First-principles data

According to PET-OMAD-S+D3(BJ) (machine-learned potential), Ga4Se3S (space group P3m1) has a V/N of 22 Å3/atom.
According to LDA, BaSrNb₂O₆ (space group Fm-3m) ((001) in-plane biaxial strain of +1.5%) has a V/N of 13 Å3/atom.
At the PBEsol level, CsKPdF₆ (space group F-43m) shows a bulk modulus of 16 GPa.
According to PBEsol, a sheet of BiSbTe3 has an E_vac − E_VBM of 5.2 eV.
At the PBEsol+D3(BJ) level, Na₂HCl (space group R-3m) ((0001) in-plane biaxial strain of -2.4%) shows a computed band gap of 4.1 eV.
According to HSEsol, ordered Mo₀.₇₅W₀.₂₅S₂ (space group Imm2) has a computed minimum vertical band gap of 2.100 eV.
According to LDA, TaWS₄ (space group P-6m2) (pressure: 1 GPa) has a DOS near EF (about ±0.2 eV) of 0.391 states/eV per atom.
According to PW91, C15 ZrCo2 (space group Fd-3m) (spins ferromagnetic) (remark: doubtful: it includes the strain energy of another functional's geometry) has a ΔEf of -0.3 eV per atom. Measurements on ZrCo2 (Fd-3m) find a formation enthalpy of -107 kJ/mol (298 K, direct synthesis calorimetry).
At the SevenNet-0 (machine-learned potential) level, AuAsTe2 (space group P3m1) (remark: doubtful: it relaxed to a cell whose proportions differ from the given one's by over 8%) shows a V/N of 32 Å3/atom.
According to LDA, TaMoS₄ (space group Cm) (+1.5% biaxial strain in (100), no Poisson relaxation) has a DOS near EF (about ±0.2 eV) of 0.436 states/eV per atom, a total energy per atom referenced to zero strain of 6.697 meV atom⁻¹ and an average in-plane normal stress (+ tensile, − compressive) of 4.093 GPa.
At the HSE06@PBE level, Mg2ZnHgSTe3 (space group Pmm2) (+1% biaxial strain in the (001) plane, other dimensions held) shows a computed band gap of 1.3 eV.
At the PET-OMat-S (machine-learned potential) level, PtCuGe2 (space group Pnnm) shows a Voigt–Reuss–Hill shear modulus of 33.53 GPa and an isotropic Young's modulus in the Voigt–Reuss–Hill (VRH) scheme of 92.32 GPa.
At the EAM (force field) level, Ti₂Mo₉Cu (space group C2/m) shows a Voigt–Reuss–Hill shear modulus of 99.34 GPa, an isotropic Young's modulus in the Voigt–Reuss–Hill (VRH) scheme of 255.3 GPa, a VRH Poisson's ratio of 0.285, a longitudinal sound velocity vl (polycrystalline) of 6.059 km s⁻¹, a speed of sound (shear waves, polycrystal) of 3.322 km s⁻¹ and a Debye temperature ΘD from the average sound velocity of 440.1 K.
At the r2SCAN level, AlIn3Sb2P2 (space group Cmm2) (at 3 GPa) shows a computed minimum vertical band gap of 0.661 eV.
At the PET-OMat-S (machine-learned potential) level, Cu₂GeTe₃ (space group Imm2) ((100) in-plane biaxial strain of -2%) shows a V/N of 27 Å3/atom.
At the Stillinger-Weber (force field) level, wurtzite ZnS (space group P63mc) (+2% biaxial strain in the (0001) plane) shows a total energy per atom referenced to zero strain of 4.481 meV atom⁻¹ and an average in-plane normal stress (+ tensile, − compressive) of 1.860 GPa.
At the PBE+D3 level, Ga2TeSe (space group P3m1) (at 4 GPa) shows a computed minimum vertical band gap of 0.390 eV. In experiments on GaTe0.5Se0.5 (alloy, monoclinic, C2/m), the band gap is 1.8 eV (nanostructure, photoluminescence).
According to PBEsol, Fe₃AlB (space group Pm-3m) has a V/N of 11 Å3/atom.
According to PBEsol, a 2D form of GeBi₂Te₄ (remark: without LO-TO splitting) has an ω_max(Γ) of 181 cm^-1.
According to GFN1-xTB (tight binding), a 2D form of MoSe₂ (uniaxially strained by +1% along a shortest lattice vector) (remark: without LO-TO splitting) has an ω_max(Γ) of 301 cm^-1.
At the PBE level, TaNbCN (space group Pmm2) shows a V/N of 11 Å3/atom.
At the PBE level, theta-Al₂O₃ (+2% [001] uniaxial strain) shows a computed band gap of 4.6 eV. As measured, unstrained Al2O3 (θ, C2/m) has a band gap of 7.4 eV.
According to rVV10, MnCoCl₂Br₂ (space group C2/m) (remark: not the ground state) has a magnetic moment of 1.3 μB/atom.
According to PBE+D3(BJ), BiSbSeTe₂ (space group C2/m) (C2/m-type order, 56% pairs of dissimilar atoms) has a V/N of 31 Å3/atom.
According to LDA, a sheet of WMoTe4 (-0.8% biaxial strain in its plane) has a total energy per atom referenced to zero strain of 1.640 meV atom⁻¹ and a mean normal membrane stress (tension positive) of -0.963 N/m.
At the r2SCAN level, Co₄NiSi₁₀ (space group R-3m) ((10-10) in-plane biaxial strain of +1.6%) shows a computed band gap of 0.0 eV.
According to HSE06, zinc-blende CdTe ((111) in-plane biaxial strain of +2%) has a computed band gap of 1.2 eV. In experiments on unstrained CdTe (F-43m), the band gap is 1.45 eV (298 K).
According to PBE+U, Ni₃VAsO₈ (space group C2/m) has a highest spin moment of any atom of 1.790 μB.
According to LDA, MoSeTe (space group P-3m1) has a computed band gap of 0.3 eV.
At the PBE level, PbSn₃O₄H₆ (space group Fm-3m) (pressure: 12 GPa) shows a computed band gap of 0.5 eV.
At the MACE-MPA-0+D3(BJ) (machine-learned potential) level, TeF₄ (space group P2₁2₁2₁) (shear strain of +4.5% between the [001] and [010] directions) shows a total energy per atom referenced to zero strain of 1.936 meV atom⁻¹ and a shear stress of 0.819 GPa.
At the PBEsol level, ordered SnSe₀.₅S₀.₅ (space group Pmc2₁) shows a density ρ of 5.899 g/cm3, a nearest-neighbor distance averaged over all atoms of 2.685 Å, a cell parameter a of 4.041 Å, a b-axis length of 6.117 Å, a lattice parameter c of 7.937 Å and an average first-shell bond length around the Sn site of 3.065 Å.